DFT results

r2SCAN+rVV10 gives MnCuZnP2 (P42/nmc) an E_form of -0.2 eV/atom.

r2SCAN+U predicts that Na3FeMo2O9 (#160) has a B_0 of 65 GPa.

r2SCAN meta-GGA predicts that W4Ge3 (#139) has an E_form of 0.3 eV/atom.

r2SCAN meta-GGA gives the (11-2) surface of Ca2MnAl3 (C2) a specific surface energy of 1.0 J m⁻².

r2SCAN meta-GGA gives Zn2V2O7 (P-1) a calculated smallest direct gap of 2.90 eV.

r2SCAN meta-GGA predicts that Nb15Fe16Sb16 (P-42m) has a B_0 of 162 GPa.

r2SCAN+U predicts that Ti2Si2O7 (#2) has a volume per atom of 11 Å³ per atom.

r2SCAN meta-GGA gives KMn4As3 (#123) an E_form of -0.6 eV/atom.

r2SCAN+DMFT at 600 K with a fixed double counting, paramagnetic predicts that LiTi(CN2)2 (#166) (double counting: fixed, bands: r2scan, kelvin: 600) has an E_g (DMFT, paramagnetic) of 0.0 eV, a largest long-lived local moment along one axis in paramagnetic DMFT of 0.43 Bohr magnetons and a maximum DMFT instantaneous local moment √⟨m_z²⟩ of 1.45 Bohr magnetons.

r2SCAN meta-GGA gives HfFe2Pd5 (I4/mmm) a maximum local magnetic moment of 3.36 Bohr magnetons, a μ_0M_s of 0.72 T, a Fermi-level spin polarization magnitude of 36 % and a min(E_non-FM) − E_FM of 10 meV per magnetic atom.

r2SCAN+rVV10 gives CoBrF(130) surface (#31) (remark: perhaps lowered by a distortion) a specific surface energy of 0.1 J m⁻².

Experimentally, CuSe (P63/mmc) has a volume of 19.31 Å³/atom (diffraction). r2SCAN+rVV10 gives CuSe (#216) (spin-paired calculation) a volume per atom of 20 Å³ per atom.

r2SCAN meta-GGA gives ordered AuGa1.5Al0.5 (#129) an E_form of -0.3 eV/atom.

PET-MAD, harmonic, on a structure that the potential relaxed and DFT didn't predicts that LaTa2NbN6 (#8) has a lowest Γ-point optical phonon frequency from a machine-learned potential (negative if imaginary) of 33 1/cm, an ω_max(Γ) (MLIP, no LO-TO splitting) of 881 1/cm, a lowest cell-doubling zone-boundary phonon frequency (MLIP, imaginary modes shown as negative) of 21 1/cm, a largest imaginary phonon frequency from a machine-learning potential (given as negative, 0 if none) of 0 1/cm, a maximum phonon frequency (machine-learning potential) of 923 1/cm and a mean phonon frequency ⟨ω⟩ (MLIP) of 355 1/cm.

r2SCAN meta-GGA predicts that YCoSi2 (#63) has a ρ_calc of 5.26 g/cm3, a decomposition energy (negative if stable) of -6 meV/atom, a cohesive energy per atom of 5.29 eV/atom and an electronic density of states at the Fermi level N(E_F) of 0.44 per eV per atom.

r2SCAN meta-GGA gives Sc2RhSi2(20-1) surface (#12) a specific surface energy of 1.3 J m⁻².

HSE06 hybrid DFT gives Y2MoO5 (#83) a volume per atom of 13 Å³ per atom.

r2SCAN meta-GGA gives Ag2CdSiSeS3 (#8) a G-modulus of 16 GPa and an E-modulus of 45 GPa.

r2SCAN+rVV10 gives InSnSiSb (#143) a net magnetic moment μ of 0.0 μB per atom.

r2SCAN meta-GGA predicts that P3N5(100) surface (#14) has an ionization energy of 6.5 eV.

r2SCAN meta-GGA predicts that Cu2RhO2F (#10) has a ρ_calc of 6.31 g/cm3, a decomposition energy (negative if stable) of 64 meV/atom and a cohesive energy per atom of 4.23 eV/atom.

r2SCAN meta-GGA predicts that Al2TaO5 (#1) has a ρ_calc of 6.79 g/cm3 and a decomposition energy (negative if stable) of 62 meV/atom.

r2SCAN meta-GGA gives CuW2O6 (#123) a volume per atom of 13 Å³ per atom.

r2SCAN meta-GGA predicts that MgMoO (#123) (remark: the magnetic order is undecided) has a net magnetic moment μ of 0.0 μB per atom.

r2SCAN meta-GGA gives IrSiO4 (#5) a ρ_calc of 6.93 g/cm3, a decomposition energy (negative if stable) of 78 meV/atom, a cohesive energy per atom of 5.77 eV/atom and an electronic density of states at the Fermi level N(E_F) of 0.21 per eV per atom.

r2SCAN meta-GGA predicts that Co3Cu5 (#123) has a G-modulus of 72 GPa and an E-modulus of 191 GPa.

r2SCAN+rVV10 predicts that LaCo2As3 (#63) (remark: the magnetic order is undecided) has a maximum local magnetic moment of 0.97 Bohr magnetons, a μ_0M_s of 0.19 T, a Fermi-level spin polarization magnitude of 34 % and a min(E_non-FM) − E_FM of 0.0 meV per magnetic atom.

r2SCAN+U predicts that SrFe2SiO5 (P-1) has a net magnetic moment μ of 0.0 μB per atom.

r2SCAN meta-GGA gives LaNiMn2N3 (P4/nmm) a net magnetic moment μ of 0.0 μB per atom.

r2SCAN meta-GGA gives LaSn3Si3 (#148) an E_form of -0.3 eV/atom.

r2SCAN+U gives BaMgVF6 (#10) an E_form of -3.6 eV/atom.

r2SCAN meta-GGA gives ordered Mg0.6Cd0.4O (#194) a volume per atom of 11 Å³ per atom.